{"formula": "C15 ZrIr2", "xc": "PBE", "G-modulus [GPa]": 125.1, "Young modulus [GPa]": 321}
{"formula": "Ba2Y2S5", "sg": "C2/m", "xc": "PBE", "volume [Å³/atom]": 29.5}
{"formula": "4H-zinc sulphide", "sg": "P6_3mc", "experiment": "band gap 3.85 eV (4H); ZnS (hexagonal, P63mc): density 4.09 g/cm³", "xc": "r²SCANh", "calculated smallest direct band-gap energy Eg,dir [eV]": 3.41, "ρ_calc [g/cm³]": 4.13, "energy relative to the most stable decomposition products [meV/atom]": -619}
{"formula": "CsCr2F6", "sg": "C2", "xc": "r²SCAN+U", "calculated smallest direct band-gap energy Eg,dir [eV]": 1.52}
{"formula": "BaCuScTe3", "sg": "Cmcm", "xc": "PBE", "volume [Å³/atom]": 29.7}
{"formula": "K2Ca2Fe4O9", "sg": "P4/mmm", "xc": "r2SCAN", "maximum local moment m_max [μB]": 3.58, "net magnetization [T]": 0.00, "energy advantage of parallel spin alignment over the best alternative arrangement [meV per magnetic atom]": -134}
{"formula": "SrVTe3", "sg": "P6_3/mmc", "xc": "PBE", "ρ_calc [g/cm³]": 5.70, "energy relative to the most stable decomposition products [meV/atom]": 201, "cohesive energy [eV/atom]": 3.54, "density of states at the Fermi level [per eV per atom]": 0.56}
{"formula": "rubidium tungstate", "sg": "C2/m", "xc": "LDA", "net spin moment [μB per atom]": 0.00}
{"formula": "IrSiTe3", "sg": "R-3", "xc": "vdW-DF3-opt2", "enthalpy of formation [eV/atom]": -0.15}
{"formula": "TcSi2", "sg": "I4/mmm", "xc": "r2SCAN", "volume [Å³/atom]": 12.9}
{"formula": "IrTe2Br", "sg": "Pmma", "xc": "r²SCAN+rVV10", "ρ_calc [g/cm³]": 7.41, "energy relative to the most stable decomposition products [meV/atom]": 85, "cohesive energy [eV/atom]": 3.79}
{"formula": "K2MgH4", "sg": "I4/mmm", "xc": "r2SCAN", "enthalpy of formation [eV/atom]": -0.35}
{"formula": "RbRuBrF5", "sg": "P2_1/m", "xc": "r²SCAN+rVV10", "net spin moment [μB per atom]": 0.00}
{"formula": "BaCaB4O8", "sg": "P2", "xc": "HSE06", "calculated bandgap [eV]": 6.43}
{"formula": "NdRu2Si2", "sg": "I4/mmm", "experiment": "NdRu2Si2 (phase not stated): saturation moment per atom 0.56 μB (along c, 4.2 K, magnetization curves)", "xc": "PBE", "remark": "4f moments left out", "net spin moment [μB per atom]": 0.00}
{"formula": "LaCr2B6", "sg": "Immm", "xc": "PBE", "bulk modulus [GPa]": 226}
{"formula": "SrP", "sg": "P-62m", "xc": "r²SCAN+rVV10", "net spin moment [μB per atom]": 0.00}
{"formula": "IrP3H6", "sg": "R32", "xc": "r2SCAN", "net spin moment [μB per atom]": 0.00}
{"formula": "Li2PdO2", "sg": "Immm", "xc": "r²SCAN+rVV10", "bulk modulus [GPa]": 105}
{"formula": "CeNiC2", "sg": "Cc", "case": "no spin", "xc": "r2SCAN", "G-modulus [GPa]": 72.2, "Young modulus [GPa]": 189}
{"formula": "Pd5SnSi", "sg": "P4/mmm", "xc": "r2SCAN", "net spin moment [μB per atom]": 0.00}
{"formula": "NaAsS2", "sg": "P2_1/c", "experiment": "volume 23.00 Å³/atom (diffraction)", "xc": "PBE", "volume [Å³/atom]": 24.7}
{"formula": "orthorhombic sodium perchlorate", "sg": "Cmcm", "experiment": "density 2.52 g/cm³ (298 K), cohesive energy 2.818 eV per atom", "xc": "r2SCAN", "ρ_calc [g/cm³]": 2.57, "energy relative to the most stable decomposition products [meV/atom]": 66, "cohesive energy [eV/atom]": 2.94}
{"formula": "UO2Cl", "sg": "Cmcm", "xc": "r²SCAN+rVV10", "maximum local moment m_max [μB]": 0.86, "net magnetization [T]": 0.00, "energy advantage of parallel spin alignment over the best alternative arrangement [meV per magnetic atom]": -11}
{"formula": "NbMoO4", "sg": "P2_1", "xc": "r2SCAN", "remark": "the magnetic order is undecided", "net spin moment [μB per atom]": 0.00}
{"formula": "SnS2O7", "sg": "Cc", "xc": "PBE", "volume [Å³/atom]": 19.0}
{"formula": "KSrOsTcO6", "sg": "F-43m", "xc": "r2SCAN", "maximum local moment m_max [μB]": 1.35, "net magnetization [T]": 0.00}
{"formula": "perovskite bismuth indate", "sg": "Pna2_1", "xc": "DD-r²SCANH with spin-orbit coupling", "calculated bandgap [eV]": 4.29}
{"formula": "Co2FeO3F", "sg": "C2/m", "xc": "r²SCAN+U+rVV10", "enthalpy of formation [eV/atom]": -1.59}
{"formula": "Sr2PdSb", "sg": "Fm-3m", "xc": "r2SCAN", "ρ_calc [g/cm³]": 5.76, "energy relative to the most stable decomposition products [meV/atom]": 202, "cohesive energy [eV/atom]": 3.38, "density of states at the Fermi level [per eV per atom]": 0.29}
{"formula": "ThCuSn", "sg": "P6_3/mmc", "xc": "r2SCAN", "remark": "the magnetic order is undecided", "maximum local moment m_max [μB]": 0.13, "net magnetization [T]": 0.06, "Fermi-level spin polarization magnitude [%]": 49, "energy advantage of parallel spin alignment over the best alternative arrangement [meV per magnetic atom]": 4}
{"formula": "Lu3SiC", "sg": "Pm-3m", "xc": "r2SCAN", "bulk modulus [GPa]": 100}